Simulation summary

## NbCrCo (Amm2), neutral Nb-on-Co antisite (next to 4 Co, 2 Cr and 6 Nb), 36-atom cell, from the pure elements
PBEsol results
formation energy E_f: 1.3 eV

## BeCdSe2 (Pmn21, orthorhombic), (100) surface plane, 9.7 Å thick film
WC results
E_vac − E_CBM: 3.8 eV

## Co4Rh (R-3m, rhombohedral), (10-11) surface plane, 8.8 Å thick film
PBEsol results
electronic density of states near the Fermi level (within about 0.2 eV): 1.226 states/eV per atom
spin polarization near the Fermi level: -49.59 %
maximum atom-resolved spin moment: 1.915 μ_B

## Zr2CN (P3m1), neutral C vacancy (site 3 of 3), 36-atom cell, from the pure elements
PBEsol results
formation energy E_f: 1.3 eV

## fergusonite lutetium tantalate (C2/c, monoclinic), Mn-on-Lu substitution, 1 in every 4 substituted
r2SCAN+rVV10 results
total magnetization of the cell: 4 μ_B
maximum atom-resolved spin moment: 3.469 μ_B

## Ca2Ge3Ir4Zn (P-4m2, tetragonal)
r2SCAN+SOC results
electronic density of states near the Fermi level (within about 0.4 eV): 0.371 states/eV per atom

## β-mercuric sulfide (F-43m, cubic)
PBE0 results
calculated maximum gap around the Fermi energy: 1.160 eV
calculated highest occupied to lowest unoccupied eigenvalue gap: 1.160 eV
experiment: HgS (F-43m): optical gap = 0.54 eV (film, absorption edge from transmission and reflection)

## Cd4SSe4Zn (R3m, rhombohedral), (11-20) surface plane, 8.4 Å thick film
HISS results
remark: doubtful: it includes the strain energy of another functional's geometry
surface energy γ: 0.3 J/m2

## BaCoO8V2 (P-3, trigonal), (10-10) surface plane, 13.4 Å thick film
r2SCAN+rVV10 results
remark: doubtful
ionization potential (IP): 6.9 eV

## Hf13Re2Te10 (P1, triclinic), near configuration
r2SCAN+rVV10 results
remark: doubtful
pair interaction energy (negative = attractive): 1.487 eV

## Br4Cs2F2V (I4/mmm, tetragonal)
PBEsol results
formation energy per atom: -2.0 eV/atom

## Ag3AuBa2Sn4 (P-4m2, tetragonal)
PBEsol results
electronic density of states near the Fermi level (within about 0.4 eV): 0.473 states/eV per atom